At the r²SCAN level, AgGa2AsSe2 (I-4m2) shows a cell length a of 3.987 Å, a lattice constant c of 18.29 Å, a mass density of 5.485 g/cm³ and an average nearest-neighbor distance ⟨d_NN⟩ of 2.478 Å.
According to DD-r2SCANH+SOC, PbC2N2S2 (P-1) has a calculated band gap of 3.79 eV.
According to GFN1-xTB (tight binding), TiO2-II (uniaxial strain ∥ [010]: +2.4%) has a calculated direct band gap of 2.083 eV. When unstrained TiO2 (anatase, I41/amd) is measured, the smallest direct gap is 3.5 eV.
At the B3PW91 level, HgGa4Sb4Te (R3m) shows a calculated band gap of 0.68 eV.
According to r²SCAN, Rb3RhH6 (Fm-3m) (uniaxial [110] strain of -2.4%, laterally clamped) has an average nearest-neighbor distance ⟨d_NN⟩ of 2.035 Å, a minimum first-shell coordination distance d_min of H of 1.660 Å and a maximum first-shell H–neighbour separation r_max of 1.664 Å.
At the r²SCAN level, MgCdSn2As4 (I-4) (remark: without LO-TO splitting) shows a top zone-centre optical mode of 287 cm^-1.
At the rVV10+SOC level, CuAl (P4/mmm) shows a D(E) averaged from about 0.2 eV below to about 0.2 eV above E_F of 0.283 states/eV per atom and an average Fermi velocity of 10.07 10⁵ m/s.
At the GGA-PBEsol level, AgIn2PSe2 (I-4m2) (remark: doubtful) shows a κ_L along the c axis at 300 K of 1.127 W/(m K).
At the optPBE-vdW level, Ag3SO4F (P-43m) shows an average electron effective mass of 0.42 m_0.
At the GGA-PBEsol level, CsLiSnF6 (P312) shows an incompressibility of 24 GPa.
At the r²SCAN level, PtNiGe2 (Pmc21) shows an enthalpy of formation of -0.37 eV/atom.
At the PET-OMAD-S (machine-learned potential) level, Ir3In2Al (P4/mmm) shows an incompressibility of 198 GPa.
At the r²SCAN level, Ca6AgAuIn4 (I4/mmm) shows a lowest ω_opt(Γ) (< 0 if imaginary) of 13.71 cm^-1.
At the LDA level, SrNi2Si2N (I4/mmm) shows a D(E) averaged from about 0.2 eV below to about 0.2 eV above E_F of 0.335 states/eV per atom.
At the r²SCAN level, Ra2AsI (R-3m) shows a lowest ω_opt(Γ) (< 0 if imaginary) of 49.33 cm^-1, an average ε_∞ of 5.306 and a zero-frequency electronic refractive index (directional average) of 2.303.
According to HSE12s, LiBa2CuAs2 (P-6m2) (on the lattice of LiBa2CuSb2) has a calculated direct band gap of 0.762 eV.
According to SevenNet-0 (machine-learned potential), In3Al2P3Sb2 (R3m) (strained +2.25% in shear between [11-20] and [0001]) (remark: without LO-TO splitting) has a top zone-centre optical mode of 399 cm^-1.
According to SCAN0, NaAlSnTe4 (I-4) has a calculated band gap of 2.79 eV.
According to HSE06+D3(BJ), MgNbVO2F8 (Cm) has an incompressibility of 25 GPa.
At the PET-OMAD-S+D3(BJ) (machine-learned potential) level, beta-As2Te3 (R-3m) (+1.6% biaxial strain in the (0001) plane, other dimensions held) (remark: without LO-TO splitting) shows a top zone-centre optical mode of 189 cm^-1. As measured, unstrained As2Te3 (R-3m) has a highest zone-centre phonon of 198.3 cm⁻¹ (powder, 295 K, Raman scattering).
According to PET-OMat-S (machine-learned potential), Sc4Al3N7 (R3m) has a C44 of 137.5 GPa, a Poisson's ratio (Hill) of 0.222, an aggregate compressional wave velocity V_P of 9.887 km s⁻¹, a transverse acoustic velocity v_T in polycrystalline form of 5.910 km s⁻¹ and a Debye temperature (elastic) of 897.6 K.
At the TASK level, In3Ga2P2As3 (C2) shows a direction-averaged hole mass m_h (harmonic mean) of 0.163 m_0.
At the r²SCAN level, TaMo3N4 (P-3m1) shows a mass density of 10.71 g/cm³, an average nearest-neighbor distance ⟨d_NN⟩ of 2.166 Å, a cell length a of 2.858 Å, a lattice constant c of 11.50 Å and an avg. NN distance at the Ta site (6 neighbors) of 2.247 Å.
According to r2SCAN+rVV10, InAuO2 (P6_3/mmc) has an enthalpy of formation of -1.20 eV/atom.